Calculated properties

DFT-PBE run on Cd8Se3Te5 [Pm] finished: calculated band gap = 0.23 eV
PBE+D3(BJ) run on AgAlFN [P3m1, No. 156] finished: calculated band gap = 0.00 eV
HSE06@PBE run on C [Fd-3m], +1% biaxial strain in the (111) plane finished: calculated band gap = 5.20 eV [measured: unstrained C (diamond, Fd-3m): band gap = 5.5 eV]
PBE0 run on YCrO3 [Pnma] (remark: not the ground state) finished: calculated band gap = 4.84 eV